DFT results

A nanosheet of Ga<sub>6</sub>TeSe<sub>2</sub>S<sub>3</sub> (uniaxial Δa/a<sub>0</sub> = -1.6%, with a the shortest lattice vector) was studied in r2SCAN (remark: doubtful), where its electron affinity equals 3.83 eV.

SiC (No. 156) (biaxial ε<sub>∥</sub> = +1.5%, (0001) plane) was studied in PET-OMat-S (machine-learned potential), where its volume equals 10.8 Å³/atom. Experimentally, unstrained SiC (R3m) has a volume of 10.33 Å³/atom (diffraction).

Pb<sub>2</sub>P<sub>2</sub>S<sub>7</sub> (No. 5) (-0.5% strain applied along the [001] axis) was studied in PBEsol, where its lattice constant a equals 11.79 Å, its lattice constant b equals 6.140 Å, its lattice constant c equals 7.563 Å, its density equals 4.433 g/cm³, its mean distance to the nearest neighbour equals 2.187 Å and its shortest distance from P to its first shell of neighbours equals 1.996 Å.

ordered Ba<sub>0.5</sub>Sr<sub>0.5</sub>TiO<sub>3</sub> (No. 44) was studied in LDA (remark: doubtful: it includes the strain energy of another functional's geometry), where its formation energy equals -3.50 eV/atom.